| Formula | Symmetry | System | Method | Remark | Formation energy [eV/atom] | observed |
|---|---|---|---|---|---|---|
| TiFeCl$_6$ | - | 2D sheet | DFT (PBEsol) | - | -1.29 | - |
| InGa$_4$Sb$_5$ | Imm2 | - | DFT (PBE) | - | -0.15 | - |
| Ga$_3$Al$_2$P$_3$Bi$_2$ | R3m | - | MACE-MPA-0 (machine-learned potential) | - | -0.16 | - |
| HfTi$_2$SiO$_8$ | C2/m | - | MACE-MPA-0 (machine-learned potential) | - | -3.16 | - |
| HfZr$_2$N$_3$ | P2$_1$/m | - | WC | - | -2.17 | - |
| VMoSe$_5$ | I4mm | - | revTPSS | doubtful: it includes the strain energy of another functional's geometry | 0.02 | - |
| lithium titanium molybdenum oxide Li2TiMoO6 | No. 123 | - | r2SCAN meta-GGA | - | -2.41 | - |
| Mn$_3$Ga | Pm-3n | - | DFT (PBEsol) | - | -0.05 | - |
| Au$_{10}$CdSn | C2 | - | SevenNet-l3i5 (machine-learned potential) | - | -0.07 | - |
| spinel iron orthogermanate | - | - | r2SCAN meta-GGA | - | -1.59 | - |
| CuCdVF$_6$ | P-31c | - | PBE+U | - | -2.49 | - |
| MgSr2TeO6 | P4/mmm | - | DFT (PBEsol) | doubtful: it includes the strain energy of another functional's geometry | -2.04 | - |
| RbVO$_2$ | P4/mmm | - | DFT (PBE) | - | -0.68 | - |
| Ge$_8$S$_2$Se$_5$Te | Pm | - | DFT-LDA | doubtful: it includes the strain energy of another functional's geometry | -0.21 | - |
| rocksalt zirconium carbide | Fm-3m | - | DFT (PBEsol) | - | -0.93 | formation enthalpy = -202 kJ/mol (cubic, 298 K) |
| NaCoO$_2$ (sodium cobalt oxide) | P-3m1 | - | DFT (PBEsol) | - | -1.35 | - |
| Mn$_6$AgZnN$_2$ | P4/mmm | - | LAK | doubtful: it includes the strain energy of another functional's geometry | 0.11 | - |
| Hf2N2O | Cc | - | MACE-MPA-0 (machine-learned potential) | - | -2.28 | - |
| Mn$_4$FeNiB$_4$ | C2/m | - | revPBE | doubtful | -0.35 | - |
| B1 gallium nitride | - | - | DFT (PBEsol) | - | -0.19 | GaN (P63mc): formation enthalpy = -130 kJ/mol (a quantity whose measured values have been debated) |
| CoPt$_2$NiGe$_4$ | Pm | - | r²SCAN+rVV10 | doubtful: it includes the strain energy of another functional's geometry | -0.38 | - |
| SnC$_3$O$_8$ | C2 | - | r²SCAN+rVV10 | doubtful: it includes the strain energy of another functional's geometry | -1.15 | - |
| anti-NiAs-type niobium nitride | - | - | DFT (PBEsol) | - | -1.35 | NbN (phase not stated): formation enthalpy = -246.7 kJ/mol, or -1.278 eV/atom (298 K) |
| Nb$_4$Zn$_3$Al$_6$Si$_3$ | Pmm2 | - | PET-OMat-S (machine-learned potential) | - | -0.33 | - |